First-principles data

Compound, Space group, System, Theory, Remark, Result, experiment
Ti3SnC2 MAX phase, -, -, "the Boltzmann equation for a metal (r²SCAN, scaled by Ziman's formula, with PBEsol's spin-orbit correction)", -, "Ziman resistivity ρe-ph at T = 77 K (r²SCAN plus SOC correction, if any) 1.32 μΩ-cm", -
Cu2Ga2TeSe3, C2, -, r²SCAN, -, "lattice thermal conductivity along the a axis at room temperature from the Boltzmann transport equation with r2SCAN 7.53 W/m·K; lattice thermal conductivity along the b axis at room temperature (BTE, r2SCAN) 6.50 W/m·K; lattice thermal conductivity κL in the c direction at room temperature from the phonon BTE with the r2SCAN functional 7.02 W/m·K; phonon mean free path at which the normalized cumulative κL reaches 0.5 (BTE with r2SCAN, T = 300 K) 175.6 nm; Tr(κL)/3 of the isotopically pure material at room temperature (BTE, r2SCAN functional) 7.12 W/m·K; four-phonon scattering fraction for heat-carrying modes at room temperature from the Boltzmann transport equation with r2SCAN 12.0 %", -
La2Pd4GaGe3, P4mm, -, r²SCAN, -, density ρ 8.42 g cm⁻³; energy relative to competing phases 21 meV atom⁻¹; E_coh 4.75 eV/atom; density of states at the Fermi level 0.66 per eV per atom, -
SrNb2V2O11, Cm, -, r²SCAN+U, -, average volume per atom 14.8 Å^3/atom, -
NaFeF3, Pnma, -, r²SCAN+U, -, site magnetic moment (max.) 3.44 Bohr magnetons; saturation magnetisation μ_0M_s 0.00 T; magnetic energy difference ΔE = E_other − EFM (lowest-energy other order) -26 meV per magnetic atom, "ordered moment = 4.25 μB (for Fe, at 2 K, by neutron diffraction, on a powder)"
LiAlTe2, I-42d, -, r²SCAN+rVV10, -, average volume per atom 29.8 Å^3/atom, -
Pa5Hf, C2/m, -, r²SCAN, -, ΔHf 0.03 eV/atom, -
Ca2Ir2Si, C2/c, -, "the bands' velocities (r²SCAN, with PBEsol's spin-orbit correction)", -, "plasma frequency (r2SCAN, with any SOC correction) 2.21 eV", -
SbAs3Te6, P21/m, -, r²SCAN+D4, -, bulk modulus 23 GPa, -
Mg4VO5, I4/m, -, "r²SCAN+U, with HSE06's ε∞", -, maximum phonon frequency ω_max at Γ (with NAC) 705 cm^-1; inverse effective dielectric constant (1/ε∞ − 1/ε_0) 0.194, -
CaBe2Se3, Cc, -, HSE06, -, average volume per atom 20.6 Å^3/atom, -
AgAsO2, C2, -, r²SCAN, -, density ρ 5.35 g cm⁻³; energy relative to competing phases 53 meV atom⁻¹; E_coh 3.74 eV/atom, -
CoScTe, F-43m, -, PBEsol, -, rigidity modulus 74 GPa; Young's modulus 186 GPa, -
Cu2ZnGeTe4, I-42m, temperature: 300, r²SCAN+rVV10, without scattering by electrons, "largest eigenvalue of κ_lat (r2SCAN, phonon BTE, T = 300 K) 11.31 W/m·K; Tr(κL)/3 of the isotopically pure material at room temperature (BTE, r2SCAN functional) 11.07 W/m·K; lattice thermal conductivity along the a axis at room temperature from the Boltzmann transport equation with r2SCAN 11.31 W/m·K; lattice thermal conductivity along the b axis at room temperature (BTE, r2SCAN) 11.31 W/m·K; lattice thermal conductivity κL in the c direction at room temperature from the phonon BTE with the r2SCAN functional 9.75 W/m·K", "thermal conductivity = 3.8 W/(m K) (295 K, less the electrons' part, room-temperature lattice conductivity)"
(010)-oriented MgIrIn2 surface, Cmcm, -, r²SCAN, -, work function φ 3.14 eV, -
(111)-oriented Cu3Au-type PdCu3 surface, -, -, r²SCAN, -, specific surface energy 1.51 J/m2, -
FeCo4Al, P3m1, -, r²SCAN+rVV10, -, density ρ 7.85 g cm⁻³; energy relative to competing phases 39 meV atom⁻¹; E_coh 4.98 eV/atom; density of states at the Fermi level 0.62 per eV per atom, -
Sr5Ga2, C2/c, -, r²SCAN, -, site magnetic moment (max.) 0.22 Bohr magnetons; saturation magnetisation μ_0M_s 0.00 T; absolute DOS spin polarization at EF 94 %; magnetic energy difference ΔE = E_other − EFM (lowest-energy other order) 15 meV per magnetic atom, -
Zn4Te3Se, P-43m, -, r²SCAN+rVV10, -, "largest eigenvalue of κ_lat (r2SCAN, phonon BTE, T = 300 K) 13.50 W/m·K; ΔκL/κL from natural to isotopically pure composition (r2SCAN+vdW, 300 K) 3.3 %", -
BaY2O4, Pnma, -, r²SCAN, -, "lattice thermal conductivity along the a axis at 600 K from the Boltzmann transport equation with r2SCAN 2.15 W/m·K; lattice thermal conductivity along the b axis at 600 K (BTE, r2SCAN) 4.29 W/m·K; lattice thermal conductivity κL in the c direction at 600 K from the phonon BTE with the r2SCAN functional 1.85 W/m·K; phonon mean free path at which the normalized cumulative κL reaches 0.5 (BTE with r2SCAN, T = 600 K) 14.0 nm; Tr(κL)/3 of the isotopically pure material at 600 K (BTE, r2SCAN functional) 2.77 W/m·K; four-phonon scattering fraction for heat-carrying modes at 600 K from the Boltzmann transport equation with r2SCAN 9.0 %", -
CaNb3O6, Immm, -, PBEsol+U, relaxed again into space group Imm2; without LO-TO splitting, maximum zone-center phonon frequency (no LO-TO splitting) 671 cm^-1, -
SrAu8Bi3, R3m, -, r²SCAN+rVV10, -, theoretical band gap 0.00 eV, -
(100)-oriented Mo3MnB4 surface, Pm, -, r²SCAN, -, specific surface energy 2.89 J/m2, -
(100)-oriented Sr3Ga3N5 surface, C2/c, -, r²SCAN, -, specific surface energy 0.75 J/m2, -
Ca3Zn, Cmcm, -, r²SCAN, -, average volume per atom 34.3 Å^3/atom, -
AgZnInTe3, Cm, (010) surface, r²SCAN, -, ionisation energy 5.31 eV, -
Sc3NbP2, Pmc21, -, r²SCAN, -, magnetic moment per atom 0.01 μB/atom, -
(201)-oriented BaAgGa6 surface, P4/mmm, -, r²SCAN, -, work function φ 3.59 eV, -
Mn3Co4Sn, I4/mmm, (112) surface, r²SCAN, -, work function φ 4.04 eV, -
MgHgTe2, I-42d, temperature: 300, Boltzmann equation in the hybrid HSE06, -, "average lattice thermal conductivity at room temperature from the Boltzmann transport equation (HSE06) 1.22 W/m·K; HSE06-BTE phonon thermal conductivity at room temperature, minimised over all directions 1.20 W/m·K; κph anisotropy ratio (max/min, 300 K, HSE06-BTE) 1.03; avg. phonon linewidth/frequency (300 K, BTE, HSE06) 3.12 %", -
TbNi2Si2, I4/mmm, -, r²SCAN, -, frequency increase Δω of the highest Raman mode on a linear contraction of 1% 26.5 cm^-1, -
ZrIrBi, F-43m, (331) surface, r²SCAN, may be polar, specific surface energy 1.65 J/m2, -